First-principles data

At the DFT (r2SCAN) level, the (112) facet of CsLiUF8 (cesium lithium uranium fluoride) (I-4) shows a surface energy of 0.13 J/m². According to DFT (r2SCAN), the (010) facet of Gd3ScTa12O36 (gadolinium scandium tantalum oxide) (Cm) has an ionization potential of 6.89 eV. At the DFT (r2SCAN) level, half-Heusler MgPtSb (F-43m) shows a bulk modulus of 105 GPa. According to DFT-PBEsol, the Li-Cu-Ga compound Li2Cu3Ga (R-3m) has a bulk modulus of 83 GPa. According to DFT-PBEsol, mullite-type Bi2Ga4O9 has a volume of 13.0 Å³ per atom. In experiments on it, the volume is 13.00 Å³/atom (diffraction). At the DFT (r2SCAN) level, the (132) surface of Mg2HfIr3 (Cmmm) shows a work function of 4.44 eV. According to HSE06+D3, Tm3Ga5O12 (thulium gallium oxide) (Ia-3d) (remark: 4f levels left out) has a computed band gap of 5.49 eV. According to hybrid DFT (HSE06), NiSnF4 (nickel tin fluoride) (C2/c) has a formation energy of -2.35 eV per atom. According to r2SCANh, Mg7HgCd16S24 (Pm) has a net magnetic moment of 0.00 μB per atom. At the DFT (r2SCAN) level, YGeO (P4/nmm) shows a density of 5.36 g/cm³, an energy above competing phases of 95 meV/atom, a cohesive energy of 5.90 eV/atom and a states at Fermi level of 0.24 per eV per atom. At the DFT (r2SCAN) level, the (01-11) facet of Ba6Ru3O14 (barium ruthenium oxide) (P3) shows a surface energy of 0.41 J/m². At the r2SCAN, against HSE06's band edges level, a Cr-for-Hf substitution in Hf7O16Si (P1) shows a defect's donor level, below the conduction-band bottom of 4.70 eV, a defect's acceptor level, above the valence-band top of 2.01 eV and a defect's deepest level, from the nearer band edge of 2.01 eV. According to DFT (r2SCAN), Ag7Cr8Hf8NaS32 (Fmm2) has a bulk modulus of 79 GPa. At the r2SCAN+rVV10 level, Ag2BeGeTe4 (I-4) shows a shear modulus of 19 GPa and a Young's modulus of 51 GPa. At the r2SCAN+rVV10 level, SrRh3Ge2 (strontium rhodium germanide) (P6/mmm) shows a volume of 17.4 Å³ per atom. According to hybrid DFT (HSE06), Mg4PdAl3Cr4S16 (P2/m) has a density of 3.17 g/cm³ and an energy above competing phases of 37 meV/atom.